Simulation summary

- yttrium rhodium carbide YRhC$_2$ [Amm2, no. 38], +2% uniaxial strain along [010]: DFT (PBEsol) calculated electronic band gap 0.00 eV
- Al2Te2BrI [Cm]: DD-r2SCANH calculated electronic band gap 3.58 eV
- alpha-Si3N4 [P31c], +2.25% shear strain between [0001] and [11-20]: GW (G₀W₀@r2SCAN) calculated electronic band gap 6.51 eV [measured: unstrained Si3N4 (P31c): optical gap = 5.6 eV (powder, diffuse reflectance edge)]
- double perovskite Ba2ScTaO6 [Fm-3m]: hybrid DFT (HSE06) calculated electronic band gap 4.66 eV [measured: band gap = 4.66 eV (powder, diffuse reflectance)]
- Ta2Mn3Si [R-3m]: DFT (PBEsol) calculated electronic band gap 0.00 eV
- Al$_2$CTe [I$\bar{4}$2d, no. 122]: DFT (r2SCAN) calculated electronic band gap 1.08 eV
- LiCdSb [F-43m]: DFT (PBEsol) calculated electronic band gap 0.29 eV
- Au-Cu-Sn compound Au$_2$CuSn [R3m, no. 160], -1% biaxial strain in the (10-10) plane: vdW-DF-cx calculated electronic band gap 0.00 eV
- Zn-Ag compound Zn$_5$Ag [P4/mmm, no. 123]: optB88-vdW calculated electronic band gap 0.00 eV
- calcium thallium bromide CaTl$_2$Br$_4$ [C2/m, no. 12]: hybrid DFT (HSE06) calculated electronic band gap 4.17 eV
- cubic Na3Sb [Fm-3m], +2.25% biaxial strain in the (001) plane, other dimensions held: DFT (PBEsol) calculated electronic band gap 0.32 eV [measured: Na3Sb (hexagonal, P63/mmc): band gap = 1.1 eV (n-type photocathode)]
- barium platinum gold antimonide Ba$_3$PtAu$_2$Sb$_3$ [R32, no. 155]: r2SCAN+rVV10 calculated electronic band gap 0.00 eV